Calculated properties

| formula | symmetry | system | functional | remark | result | experiment |
|---|---|---|---|---|---|---|
| Sc-Pt-Pd compound ScPt$_5$Pd$_2$ | I4/mmm | neutral scandium vacancy (VSc), 32-atom cell | r2SCAN+SOC | - | density of states N(E) averaged over approximately E$_F$ ± 0.4 eV 0.946 states/eV per atom | - |
| AgAlSe2 | R-3m | (11-20) surface, 7.4 Å film | LDA | - | ionization potential 6.17 eV | - |
| TeSe$_2$ | - | gallium on the tellurium site (GaTe) in a sheet, 1 in 16 | SevenNet-l3i5 (machine-learned potential) | - | ΔE$_{sub}$ -0.82 eV | - |
| tetragonal LaVO$_4$ | I4$_1$/amd | gold on the vanadium site (Au$_\text{V}$), 1 in 6 | HSEsol | - | theoretical widest gap in the density of states around E$_F$ 1.536 eV; theoretical ε(lowest unoccupied) − ε(highest occupied) 1.536 eV; total spin moment per cell 2 Bohr magnetons; largest atomic spin magnetic moment 0.399 Bohr magnetons | undoped LaVO4 (monoclinic monazite, P21/c): band gap = 3.4 eV (powder, 300 K, diffuse reflectance) |
| In$_2$Al$_5$As$_5$Sb$_2$ | Cm | - | GGA-PBEsol | - | theoretical widest gap in the density of states around E$_F$ 0.383 eV; theoretical ε(lowest unoccupied) − ε(highest occupied) 0.383 eV | - |
| Ti-Ni-Al compound TiNiAl$_2$ | P4/mmm | (110) surface plane, 8.0 Å film | MS1 | - | density of states N(E) averaged over approximately E$_F$ ± 0.2 eV 0.677 states/eV per atom | - |
| Li$_4$H$_{16}$As$_3$PC$_4$O$_{12}$ | P1 | - | rVV10 | doubtful: the cell isn't fully relaxed | average electron effective mass 0.59 m0 | - |
| Ti$_3$Si$_4$C$_7$ | R3m | germanium on the carbon site (GeC) (site 3 of 7), 3.57% Ge | SG4 | - | theoretical ε(lowest unoccupied) − ε(highest occupied) 0.026 eV | - |
| Ti-Al-Pb compound Ti$_5$AlPb$_2$ | I4/mcm | - | r²SCAN | - | mean atomic volume 18.5 Å3/atom | - |
| cesium mercury gallium telluride CsHg$_2$GaTe$_4$ | I222 | (001) surface plane, 4.7 Å film | r2SCAN+D4+SOC | doubtful: it includes the strain energy of another functional's geometry | surface energy γ 0.18 J/m2 | - |
| Mg-Sc-Al compound Mg$_3$Sc$_4$Al | P4/mmm | neutral scandium on the aluminum site (ScAl), 32-atom cell | rSCAN | - | density of states N(E) averaged over approximately E$_F$ ± 0.4 eV 0.994 states/eV per atom | - |
| 2H-WTe$_2$ | - | - | LDA | - | theoretical E$_{gap}$ 0.85 eV | WTe2 (1T', 6-layer polytype): band gap = 0.06 eV (quantum spin Hall monolayer on bilayer graphene/6H-SiC, scanning tunneling spectroscopy) |
| potassium palladium telluride K$_2$Pd$_3$Te$_4$ | Fmmm | (001) surface plane, 20.2 Å film | HSE | - | ionization potential 3.95 eV | - |
| V6RhCu | Pm-3 | Fe substituting for Rh, 1 in 4 | BEEF-vdW | doubtful: it includes the strain energy of another functional's geometry | ΔE$_{sub}$ 0.57 eV | - |
| lead zirconium selenide PbZrSe$_3$ | Pnma | - | r²SCAN | - | formation energy from the elements -1.21 eV atom⁻¹ | - |
| Mo$_2$SeS$_3$ | Pm | ultrathin sheet, 1 layer | HSE06+D3 | doubtful | ionization potential 6.38 eV | - |